Simulation summary

## PbSnS2 (space group Amm2, orthorhombic), (0 1 0) face, 4.1 Å slab
PBEsol results
ionization energy: 4.92 eV

## VFeSb (space group F-43m), (110) surface, 6.1 Å film
PBE results
remark: doubtful
largest atomic spin magnetic moment: 1.636 Bohr magnetons

## W2Mo (space group P-3m1, trigonal)
PBEsol results
density of states within about 0.2 eV of the Fermi energy: 0.497 states/eV per atom
average Fermi velocity: 7.952 10⁵ m/s

## La2FeAlO6 (space group R-3, rhombohedral), neutral missing iron atom, 40-atom cell, chemical potentials of the pure elements
PBEsol results
remark: doubtful
defect formation enthalpy ΔH_f: 3.18 eV

## Ga3As2N (space group Cmc21)
LDA results
calculated band gap E_g: 0.74 eV

## cobalt (space group Fd-3m, cubic), (0 0 1) face, 4.3 Å slab
PBE results
remark: doubtful: it includes the strain energy of another functional's geometry
surface energy per unit area: 2.81 J/m^2
experiment: Co (phase not stated): mean surface energy 2.282 J/m² (high temperature, printed temperature unit doubtful)

## MgZnO2 (space group R-3m, rhombohedral), (11-20) face, 4.5 Å slab
PBE+D3 results
conduction band minimum below the vacuum level: 4.47 eV

## ScInGa2O6 (space group R3, rhombohedral), nitrogen dopant on an oxygen site (site 2 of 2), 16.7% N substitution
AM05 results
total magnetization of the cell: 1 Bohr magnetons
largest atomic spin magnetic moment: 0.567 Bohr magnetons

## W2SSeTe2 (space group P3m1, trigonal), bromine dopant on a selenium site, sublattice concentration 1/4
r2SCAN+D3(BJ) results
a: 3.375 Å
c-axis lattice parameter: 13.47 Å
mean dopant-site bond length (CN = 3): 2.632 Å
ΔV_atom/V_atom: -0.151 %

## SnSi2CGe2 (space group P3m1, trigonal), gallium dopant on a tin site (4-fold site), 25% Ga substitution
LDA results
remark: doubtful
total magnetization of the cell: 0.000 Bohr magnetons
largest atomic spin magnetic moment: 0.000 Bohr magnetons

## Al2SeS, atomically thin sheet
HSE03 results
remark: doubtful
conduction band minimum below the vacuum level: 3.86 eV

## W4Mo (space group Fmmm, orthorhombic), (0 1 0) face, 6.7 Å slab
PBE results
vacuum work function: 4.83 eV

## TiCrSb2 (space group P-3m1, trigonal), (11-20) face, 6.1 Å slab
PBEsol results
calculated band gap E_g: 0.00 eV

## c-boron nitride, (1 1 0) face, 11.5 Å slab
HSE06@PBE results
calculated minimum direct energy gap: 4.512 eV
experiment: BN (hexagonal (layered), P63/mmc): smallest direct gap 6.42 eV (film, 300 K, photocurrent excitation spectroscopy)

## wurtzite AlP (space group P63mc), (10-10) surface, 13.4 Å film
AM05 results
conduction band minimum below the vacuum level: 3.85 eV

## boron arsenide (space group I-4m2, tetragonal), carbon dopant on a boron site, doped with 25% carbon and biaxially strained by -0.8% in the (001) plane
PBE results
a: 3.381 Å
c-axis lattice parameter: 4.784 Å
mean dopant-site bond length (CN = 4): 2.081 Å
ΔV_atom/V_atom: -1.027 %